Calculated properties

## Bi3Se4 in R-3m, no. 166, -0.8% uniaxial deformation along [1-100]
r2SCAN+rVV10 results
atomic volume: 29.1 Å^3/atom
observed: unstrained Bi3Se4 (R-3m): volume 29.67 Å³/atom (diffraction)

## W3AlC2 in P63/mmc, no. 194, -0.8% uniaxial deformation along [0001]
PBEsol results
atomic volume: 12.3 Å^3/atom